B1WC run on MgZnHgO3 (magnesium zinc mercury oxide) in P2/m finished: computed energy band gap = 2.04 eV
DD-r2SCANH run on RbNaZnO2 in C2/c, on the lattice of KNaZnO2 finished: computed energy band gap = 5.20 eV
hybrid DFT (HSE06) run on Sr4SbTe2Cl in I4/mmm, biaxial ε∥ = -2.4%, (100) plane finished: computed energy band gap = 1.57 eV
HSE06+D3(BJ) run on ZrSe2 (zirconium selenide) in R-3m, external pressure of 2 GPa finished: computed energy band gap = 0.62 eV [measured: ZrSe2 (P-3m1) at ambient pressure: band gap = 1.18 eV]
hybrid DFT (HSE06) run on ZnCuAgGeTe4 in I-4, +1.5% equibiaxial strain in (001), other strain components zero (remark: doubtful) finished: computed energy band gap = 0.36 eV
hybrid DFT (HSE06) run on Mg-Ru-Pt-Cu compound Mg2RuPtCu4 in I4/mmm finished: computed energy band gap = 0.00 eV
TM run on SnGe5C2 in R3m, biaxial ε∥ = -0.75%, (0001) plane finished: computed energy band gap = 0.00 eV
HISS run on PbSnSi2CGe3 in Cm finished: computed energy band gap = 0.00 eV
optB88-vdW run on Zr4BN3 in Pm-3m finished: computed energy band gap = 0.00 eV
WC run on Sn2MgS2Se in I4/mmm, using the MgPb2S2Se cell parameters finished: computed energy band gap = 0.57 eV
DFT (PBEsol) run on ScPS in P4/nmm finished: computed energy band gap = 0.00 eV
WC run on Sc2S3 in C2/c finished: computed energy band gap = 0.93 eV [measured: Sc2S3 (Fddd): optical gap = 2.53 eV (at an unstated temperature, by diffuse reflectance, on a powder)]
TM run on ScTaP2 (scandium tantalum phosphide) in R-3m finished: computed energy band gap = 0.00 eV
B3LYP run on SeOF2 in P1, external pressure of 1 GPa finished: computed energy band gap = 5.31 eV
DFT (PBEsol) run on Zr2SnSe3Te3 in P3m1 finished: computed energy band gap = 0.00 eV
DFT (LDA) run on InAl5P6 (indium aluminum phosphide) in R3 finished: computed energy band gap = 1.77 eV
MS-B86bl run on TaSi2C3 in I-4m2 finished: computed energy band gap = 0.00 eV
vdW-DF-cx run on In2B2N2SbAs in Cm finished: computed energy band gap = 0.00 eV
DFT (PBEsol) run on ZrMoSn2S8 (zirconium molybdenum tin sulfide) in C2/m finished: computed energy band gap = 0.00 eV
optB88-vdW run on Ta5MoN6 (tantalum molybdenum nitride) in P-62m finished: computed energy band gap = 0.00 eV
PBEsol+SOC run on BaVNiP2 (barium vanadium nickel phosphide) in I-4m2, biaxial ε∥ = +1.6%, (110) plane finished: computed energy band gap = 0.00 eV
DFT (PBEsol) run on Al5Sb3As2 in Cm finished: computed energy band gap = 1.01 eV
hybrid DFT (HSE06) run on Ba2GaTaO6 in Fm-3m finished: computed energy band gap = 5.52 eV
rev-vdW-DF2 run on InTi2C MAX phase finished: computed energy band gap = 0.00 eV [measured: band gap = 0 eV (a metal, no gap)]